| Formula | Space group | Functional | Formation energy from the elements [eV/atom] | experimental value |
|---|---|---|---|---|
| Ge1 Sb2 Te4 | R3m | r2SCAN+D4 | -0.10 | Ge1 Sb2 Te4 (phase not stated): formation enthalpy -92 kJ/mol, or -0.136 eV/atom |
| YPtGa | Pnma | DFT-r2SCAN | -1.20 | - |
| B1 Be1 N2 Na1 | Ima2 | DFT-r2SCAN | -0.99 | - |
| Bi3 I9 La2 Te3 | Cm | HSE06+D3 | -0.95 | - |
| Pt1 Se4 Si1 Tl2 | I4/mcm | r2SCAN+rVV10 | -0.50 | - |
| Ni2 Y4 Zn3 | P2/m | DFT-r2SCAN | -0.38 | - |
| B₂O₃-II | - | DFT-PBEsol | -2.46 | B2O3 (phase not stated): formation enthalpy -1272.8 kJ/mol (298 K) |
| H1 O2 Sc1 | Pmn2₁ | optB86b-vdW | -2.75 | H1 O2 Sc1 (orthorhombic): formation enthalpy -1093.3 kJ/mol (298 K) |
| ZnAl2S4 | I-4 | DFT-r2SCAN | -1.20 | - |
| Pd2TeCl2 | C2/c | r2SCAN+rVV10 | -0.57 | - |
| Ag1 O1 | C2/m | DFT-r2SCAN | -0.13 | Ag2O2 (P21/c): formation enthalpy -5.8 kcal/mol (298 K) |
| orthorhombic IrSi | - | DFT-r2SCAN | -0.74 | formation enthalpy -129 kJ/mol |
| F6 Tl3 Y1 | Fm3̄m | DFT-HSE06 | -2.72 | - |
| Au1 Se1 Tl1 | Cmcm | r2SCAN+rVV10 | -0.24 | - |
| As1 Ca2 H1 | P4/nmm | DFT-HSE06 | -1.03 | - |
| Al1 Bi2 O6 Sc1 | R3 | DFT-HSE06 | -2.22 | - |
| Cs3 O6 Tl3 W1 | R3 | DFT-r2SCAN | -1.59 | - |
| Cs2 Na4 O6 W1 | P3̄m1 | DFT-r2SCAN | -1.90 | - |
| Br2 Ca1 | R3̄m | r2SCAN+rVV10 | -2.30 | Br2 Ca1 (Pnnm): formation enthalpy -682.8 kJ/mol |
| Lu2 O2 Sb1 | I4/mmm | r2SCAN+rVV10 | -2.95 | - |
| K1 Na1 Se1 | P4/nmm | r2SCAN+rVV10 | -1.31 | - |
| Bi3 Cl4 Lu1 O4 | Amm2 | r2SCAN+D4 | -1.96 | - |
| Cl6 K2 Rb1 Tb1 | R3 | DFT-r2SCAN | -2.44 | - |
| NaIn2Sn | P4/mmm | DFT-PBE | -0.11 | - |